DFT results

With PBE, we obtain for tetragonal perovskite SrHfO$_3$ (uniaxial strain ∥ [100]: +1.5%) a unit cell dimension c of 8.304 Å, a density ρ of 7.445 g/cm3, a ⟨d$_{NN}$⟩ of 2.197 Å, a distance from strontium to the closest atom in its first coordination shell of 2.646 Å, a d$_{max}$ from Sr to its first coordination shell of 2.933 Å and a mean lateral strain ε$_{lat}$ of -0.344 %. Experimentally, unstrained SrHfO3 (perovskite) has a density of 7.74 g/cm³ (from unit-cell volume).
With PBE, we obtain for SiC (space group P6$_3$/mmc) (uniaxial strain ∥ [11-20]: +1%) a unit cell dimension c of 4.753 Å, a density ρ of 3.891 g/cm3, a ⟨d$_{NN}$⟩ of 2.036 Å, a distance from carbon to the closest atom in its first coordination shell of 2.036 Å, a d$_{max}$ from C to its first coordination shell of 2.050 Å and a mean lateral strain ε$_{lat}$ of -0.116 %. In the lab, unstrained SiC (moissanite (hexagonal), P63mc) shows a density of 3.2 g/cm³.
With PBE, we obtain for Zr$_2$GeSiO$_8$ (space group I-4) (biaxially strained by -1% in the (100) plane) a unit cell dimension c of 10.55 Å, a density ρ of 5.524 g/cm3, a ⟨d$_{NN}$⟩ of 1.798 Å, a distance from zirconium to the closest atom in its first coordination shell of 2.119 Å, a d$_{max}$ from Zr to its first coordination shell of 2.334 Å and a strain perpendicular to the (100) plane of 0.829 %.
Calculations on SnGeSeTe (space group R3m) (+0.5% biaxial strain in the (11-20) plane) with PBE yield a unit cell dimension c of 21.81 Å, a density ρ of 5.822 g/cm3, a ⟨d$_{NN}$⟩ of 2.865 Å, a distance from selenium to the closest atom in its first coordination shell of 2.862 Å, a d$_{max}$ from Se to its first coordination shell of 3.139 Å and a strain perpendicular to the (11-20) plane of -0.246 %.
Calculations on SrTiGa$_4$ (space group P6/mmm) with PBEsol yield a unit cell dimension c of 8.072 Å, a density ρ of 5.667 g/cm3 and a ⟨d$_{NN}$⟩ of 2.655 Å.
Calculations on Nb2O5 (space group C2/m) with PBE (remark: doubtful) yield a unit cell dimension c of 5.816 Å.
Calculations on ZnGeN$_2$ (space group P-6m2) (pressure: 0.5 GPa) with PBE+D3(BJ) (remark: doubtful) yield a unit cell dimension c of 5.339 Å.
Calculations on MnHg$_2$S$_3$ (space group I-4m2) (biaxially strained by +1% in the (100) plane) with PBEsol yield a unit cell dimension c of 17.36 Å, a density ρ of 6.511 g/cm3, a ⟨d$_{NN}$⟩ of 2.449 Å, a distance from manganese to the closest atom in its first coordination shell of 2.357 Å, a d$_{max}$ from Mn to its first coordination shell of 2.361 Å and a strain perpendicular to the (100) plane of -1.107 %.
Calculations on ScHf$_4$N$_5$ (space group I4/m) (uniaxial strain ∥ [110]: -3%) with PBE yield a unit cell dimension c of 4.539 Å, a density ρ of 12.07 g/cm3, a ⟨d$_{NN}$⟩ of 2.220 Å, a distance from hafnium to the closest atom in its first coordination shell of 2.218 Å, a d$_{max}$ from Hf to its first coordination shell of 2.275 Å and a mean lateral strain ε$_{lat}$ of 0.685 %.
Calculations on Rb$_2$HgF$_4$ (space group I4/mmm) (pressure: 1.5 GPa) with r2SCAN (remark: doubtful) yield a unit cell dimension c of 13.66 Å. Experiment gives Rb2HgF4 (I4/mmm) at ambient pressure c = 13.757 Å (single crystal, single-crystal diffraction).
With PBE, we obtain for MAX-phase Ta$_2$GaC (remark: doubtful) a unit cell dimension c of 13.67 Å. Experimentally, it has c = 13.57 Å (X-ray diffraction).
With PBE, we obtain for ordered Sn$_{0.5}$Si$_{0.5}$C (space group P-4m2) (uniaxial strain ∥ [100]: +0.8%) a unit cell dimension c of 4.744 Å, a density ρ of 5.354 g/cm3, a ⟨d$_{NN}$⟩ of 1.999 Å, a distance from silicon to the closest atom in its first coordination shell of 1.943 Å, a d$_{max}$ from Si to its first coordination shell of 1.951 Å and a mean lateral strain ε$_{lat}$ of -0.150 %.
Calculations on CoTiSn (space group P6$_3$/mmc) (biaxially strained by +1.5% in the (10-10) plane) with PBE yield a unit cell dimension c of 5.616 Å, a density ρ of 7.830 g/cm3, a ⟨d$_{NN}$⟩ of 2.639 Å, a distance from cobalt to the closest atom in its first coordination shell of 2.554 Å, a d$_{max}$ from Co to its first coordination shell of 2.963 Å and a strain perpendicular to the (10-10) plane of -1.499 %.
With PBEsol, we obtain for tetragonal WSi2 (space group I4/mmm) (-2% uniaxial strain along [100]) a unit cell dimension c of 7.840 Å, a density ρ of 10.05 g/cm3, a ⟨d$_{NN}$⟩ of 2.597 Å, a distance from silicon to the closest atom in its first coordination shell of 2.597 Å, a d$_{max}$ from Si to its first coordination shell of 2.621 Å and a mean lateral strain ε$_{lat}$ of 0.400 %. In the lab, unstrained WSi2 (tetragonal MoSi2 type, I4/mmm) shows a density of 9.88 g/cm³. In the lab, unstrained WSi2 (tetragonal, I4/mmm) shows a = 3.21, c = 7.829 Å.
Calculations on SnZnO$_2$ (space group P3m1) with PBEsol (remark: doubtful) yield a unit cell dimension c of 6.439 Å.
With PBE, we obtain for ordered Cd$_{0.6}$Hg$_{0.4}$Te (space group R3m) (biaxially strained by -2% in the (100) plane) a unit cell dimension c of 56.14 Å, a density ρ of 6.401 g/cm3, a ⟨d$_{NN}$⟩ of 2.845 Å, a distance from cadmium to the closest atom in its first coordination shell of 2.838 Å, a d$_{max}$ from Cd to its first coordination shell of 2.864 Å and a strain perpendicular to the (100) plane of 1.756 %.
With PBE, we obtain for SnCd$_2$Se$_3$ (space group I4/mmm) (biaxially strained by -2.4% in the (100) plane) a unit cell dimension c of 17.02 Å, a density ρ of 6.582 g/cm3, a ⟨d$_{NN}$⟩ of 2.802 Å, a distance from selenium to the closest atom in its first coordination shell of 2.766 Å, a d$_{max}$ from Se to its first coordination shell of 2.935 Å and a strain perpendicular to the (100) plane of 2.406 %.
With PBEsol, we obtain for SrHfCu$_{10}$ (space group P6/mmm) (biaxially strained by -0.75% in the (10-10) plane) a unit cell dimension c of 7.998 Å, a density ρ of 8.878 g/cm3, a ⟨d$_{NN}$⟩ of 2.502 Å, a distance from hafnium to the closest atom in its first coordination shell of 2.835 Å and a d$_{max}$ from Hf to its first coordination shell of 3.158 Å.
Calculations on MnFePtNi$_5$ (space group P4/mmm) (biaxially strained by -1.5% in the (100) plane) with PBEsol yield a unit cell dimension c of 7.006 Å, a density ρ of 10.99 g/cm3, a ⟨d$_{NN}$⟩ of 2.472 Å, a distance from nickel to the closest atom in its first coordination shell of 2.449 Å, a d$_{max}$ from Ni to its first coordination shell of 2.572 Å and a strain perpendicular to the (100) plane of 1.700 %.
Calculations on Gd$_2$AuSn$_4$ (space group P-4m2) (uniaxial strain ∥ [100]: +1.2%) with PBEsol yield a unit cell dimension c of 8.967 Å, a density ρ of 9.150 g/cm3, a ⟨d$_{NN}$⟩ of 2.950 Å, a distance from gadolinium to the closest atom in its first coordination shell of 2.977 Å, a d$_{max}$ from Gd to its first coordination shell of 3.678 Å and a mean lateral strain ε$_{lat}$ of -0.454 %.
Calculations on ZrTi3Se8 (space group P-4m2) (+1% biaxial strain in the (100) plane) with PBEsol yield a unit cell dimension c of 10.40 Å, a density ρ of 5.255 g/cm3, a ⟨d$_{NN}$⟩ of 2.523 Å, a distance from titanium to the closest atom in its first coordination shell of 2.495 Å, a d$_{max}$ from Ti to its first coordination shell of 2.581 Å and a strain perpendicular to the (100) plane of -0.212 %.
With PBE, we obtain for CuAu-ordered Ga2PAs (space group P-4m2) (+2% biaxial strain in the (100) plane) a unit cell dimension c of 5.736 Å, a density ρ of 4.442 g/cm3, a ⟨d$_{NN}$⟩ of 2.440 Å, a distance from arsenic to the closest atom in its first coordination shell of 2.480 Å, a d$_{max}$ from As to its first coordination shell of 2.503 Å and a strain perpendicular to the (100) plane of -0.881 %.
Calculations on VMoN2 (space group P-6m2) (+1.5% uniaxial strain along [11-20]) with PBE yield a unit cell dimension c of 5.461 Å, a density ρ of 7.623 g/cm3, a ⟨d$_{NN}$⟩ of 2.110 Å, a distance from nitrogen to the closest atom in its first coordination shell of 2.096 Å, a d$_{max}$ from N to its first coordination shell of 2.166 Å and a mean lateral strain ε$_{lat}$ of -0.288 %.
With PBEsol, we obtain for ordered In$_{0.5}$Ga$_{0.5}$Te (space group I4/mcm) (uniaxial strain ∥ [001]: +2.4%) a unit cell dimension c of 6.839 Å, a density ρ of 6.361 g/cm3, a ⟨d$_{NN}$⟩ of 2.855 Å and a distance from indium to the closest atom in its first coordination shell of 3.420 Å.
With rVV10, we obtain for α-SnO (remark: doubtful) a unit cell dimension c of 4.946 Å. In the lab, it shows a = 3.8, c = 4.84 Å (tetragonal).
Calculations on Zr$_3$Se$_5$Te (space group P3m1) with r2SCAN+D3(BJ) (remark: doubtful) yield a unit cell dimension c of 18.84 Å.
Calculations on Fe$_3$SeTe$_2$ (space group P4mm) (uniaxial strain ∥ [100]: -3%) with PBE+D3(BJ) yield a unit cell dimension c of 18.34 Å, a density ρ of 7.240 g/cm3, a ⟨d$_{NN}$⟩ of 2.465 Å, a distance from tellurium to the closest atom in its first coordination shell of 2.552 Å, a d$_{max}$ from Te to its first coordination shell of 2.584 Å and a mean lateral strain ε$_{lat}$ of 1.228 %.
With PBEsol, we obtain for LiAgTaNbO$_6$ (space group R3) (uniaxial strain ∥ [1-100]: +2%) a unit cell dimension c of 13.80 Å, a density ρ of 6.998 g/cm3, a ⟨d$_{NN}$⟩ of 1.975 Å, a distance from lithium to the closest atom in its first coordination shell of 2.163 Å, a d$_{max}$ from Li to its first coordination shell of 2.294 Å and a mean lateral strain ε$_{lat}$ of -0.549 %.
With PBE, we obtain for FeCoNi (space group I4mm) (biaxially strained by +1% in the (100) plane) a unit cell dimension c of 10.94 Å, a density ρ of 8.482 g/cm3, a ⟨d$_{NN}$⟩ of 2.469 Å, a distance from iron to the closest atom in its first coordination shell of 2.469 Å, a d$_{max}$ from Fe to its first coordination shell of 2.562 Å and a strain perpendicular to the (100) plane of -0.837 %.
With PBE, we obtain for SnF$_2$ (space group P4$_1$2$_1$2) (uniaxial strain ∥ [100]: +0.8%) a unit cell dimension c of 8.579 Å, a density ρ of 4.327 g/cm3, a ⟨d$_{NN}$⟩ of 2.119 Å, a distance from tin to the closest atom in its first coordination shell of 2.119 Å, a d$_{max}$ from Sn to its first coordination shell of 2.369 Å and a mean lateral strain ε$_{lat}$ of -0.272 %. Experiment gives unstrained SnF2 (monoclinic, C2/c) a density of 4.87 g/cm³ (single crystal).
With PBEsol, we obtain for Ga$_2$AlSb$_3$ (space group P3m1) (biaxially strained by +2% in the (10-10) plane) a unit cell dimension c of 21.77 Å, a density ρ of 4.982 g/cm3, a ⟨d$_{NN}$⟩ of 2.659 Å, a distance from antimony to the closest atom in its first coordination shell of 2.656 Å, a d$_{max}$ from Sb to its first coordination shell of 2.714 Å and a strain perpendicular to the (10-10) plane of -1.123 %.
With PBE, we obtain for Ge$_5$Si$_9$ (space group R3m) (biaxially strained by +1.5% in the (10-10) plane) a unit cell dimension c of 68.43 Å, a density ρ of 3.317 g/cm3, a ⟨d$_{NN}$⟩ of 2.406 Å, a distance from silicon to the closest atom in its first coordination shell of 2.383 Å, a d$_{max}$ from Si to its first coordination shell of 2.459 Å and a strain perpendicular to the (10-10) plane of -0.674 %.